Simulation summary

When Cu2GaAlO4 [P-3m1, No. 164] is calculated with HSE06 hybrid DFT, the calculated E_gap is 2.69 eV. As measured, CuAl0.5Ga0.5O2 (alloy, R-3m) has a band gap of 2.84 eV (optical absorption).